DFT results

Formula & Symmetry & Case & Method & Remark & Result & expt. \\
\hline
1T-HfSe2 & P-3m1 & - & PET-OMat-S+D3(BJ) (machine-learned potential) & - & lowest optical phonon at the zone centre (negative if imaginary) 88.28 cm⁻¹ & - \\
trigonal GaAl$_2$N$_3$ (gallium aluminum nitride) & P$\bar{3}$m1 & under biaxial strain of +3.6% in the (10$\bar{1}$0) plane, other dimensions fixed & HSE06@PBE & - & calculated band gap 3.27 eV & GaAl2N3 (alloy, P63mc): band gap 4.87 eV (film, optical transmittance and reflectance) \\
VReS4 & P-3m1 & +1.5% biaxial strain in the (0001) plane, other dimensions held & LDA & - & density of states within about 0.4 eV of the Fermi level 0.789 states/eV per atom; largest spin moment on one atom 0.003 μB & - \\
FePtPdNi & Pmmm & +0.75% biaxial strain in the (010) plane & LDA & - & density of states within about 0.2 eV of the Fermi level 0.955 states/eV per atom; mean Fermi velocity 3.054 10⁵ m/s; spin polarisation near the Fermi level -57.55 %; largest spin moment on one atom 3.111 μB; energy relative to the unstrained cell 1.162 meV/atom; mean in-plane stress, positive in tension 1.881 GPa & - \\
monoclinic S$_2$Se & C2 & C2-type order, 33% pairs of dissimilar atoms & GW (G₀W₀@PBE) & - & calculated band gap 2.17 eV & - \\
cubic PbS (lead sulfide) & F$\bar{4}$3m & - & GW (G₀W₀@PBE) & - & calculated band gap 1.14 eV & PbS (Fm-3m): band gap 0.42 eV (300 K) \\
tetragonal CdMnSe$_2$ (cadmium manganese selenide) & I4$_1$/amd & - & PBEsol & doubtful: it includes the strain energy of another functional's geometry & formation energy -0.39 eV/atom & - \\
zinc-blende ClLi & - & - & PET-OMAD-S (machine-learned potential) & doubtful: it includes the strain energy of another functional's geometry & energy relative to the I4/mmm structure -38.59 meV/atom & - \\